Within AM05, the lithium lutetium oxide LiLuO2 in I41/amd, No. 141 (biaxial ε_∥ = +0.75%, (110) plane) is found to have a V/N of 11.9 Å³ per atom.

β-cristobalite silica in I-42d, No. 122 was studied in CHGNet 0.3.0 (machine-learned potential), where its V/N equals 15.8 Å³ per atom. Experimentally, SiO2 (P3221) has a volume of 12.56 Å³/atom (diffraction).

Within PBEsol, Pb7Se3Te4 in R-3m (-0.8% uniaxial strain along [0001]) is found to have a V/N of 31.1 Å³ per atom.

Within SevenNet-0 (machine-learned potential), SbGaBr6 in R-3, No. 148 is found to have a V/N of 32.1 Å³ per atom.